Computed values

## tetragonal CaCd$_3$Si (No. 129)
PET-MAD-S 1.6 (machine-learned potential) results
compression modulus: 53 GPa

## monoclinic MnFe$_2$Ni$_3$ (No. 10)
MEAM (force field) results
G$_{Hill}$: 38.65 GPa
VRH Young's modulus: 107.9 GPa
Hill-averaged Poisson ratio: 0.395
polycrystalline longitudinal sound velocity: 5.218 km s⁻¹
v$_t$ (polycrystal): 2.171 km s⁻¹
elastic Debye temperature θ$_D$: 323.3 K

## (100)-oriented tetragonal TiNiSi surface (No. 129), 3.6 Å thick layer
LDA results
density of electronic states g(E) within roughly 0.2 eV on either side of the Fermi level: 1.250 states/eV per atom

## HfTiO4 (P21/m), (010) surface, 7.3 Å film
HSEsol results
electron affinity (EA): 3.50 eV

## monoclinic Y$_6$Sc$_4$InGaN$_{12}$ (No. 12)
PBEsol results
hole conductivity effective mass (directional harmonic mean): 0.402 m₀

## monoclinic Mo$_4$Se$_4$TeS$_3$ (No. 8), neutral vacancy on the S sublattice (V$_\text{S}$) (site 3 of 3), cell size N$_{atoms}$ = 24
PBE+D3(BJ) results
mean outward NN displacement Δr around the defect: -0.007 Å
maximum host-atom displacement Δr$_{max}$: 0.057 Å

## tetragonal CoCuAl$_4$ (No. 123), neutral Al-on-Cu antisite (Al$_\text{Cu}$), 24-atom host supercell, chemical potentials taken from the elemental phases
SCAN results
remark: doubtful: it includes the strain energy of another functional's geometry
formation energy: 1.23 eV

## rhombohedral tetraindium tritelluride (No. 166)
PET-OMAD-S (machine-learned potential) results
formation energy from the elements: -0.26 eV per atom
experiment: In4Te3 (Pnnm): formation enthalpy -235.5 kJ/mol (powder, 298.15 K, bomb calorimetry of the reaction with Te to InTe)

## tetragonal CuSnO$_2$ (No. 99), 2D sheet, 2 ML
PBE+D3 results
remark: doubtful: the k-mesh, or the interpolation on it, may be too coarse
density of electronic states g(E) within roughly 0.2 eV on either side of the Fermi level: 0.287 states/eV per atom

## ordered W$_{0.5}$Mo$_{0.5}$Si$_2$, (100)-oriented film, t$_{film}$ ≈ 8 Å, surface ∥ parent {001}_tet, As replacing the outermost Si
PBE results
electron work function: 4.72 eV

## ordered Cd$_{0.5}$Zn$_{0.5}$Te, (11$\bar{2}$0)-oriented film, slab thickness ca. 9 Å, Miller indices {110} referred to the underlying cubic lattice
HSE06@PBE results
calculated E$_g$ (direct): 2.358 eV

## ordered In$_{0.5}$Ga$_{0.5}$S, 2D sheet
optB86b-vdW results
calculated energy band gap: 1.84 eV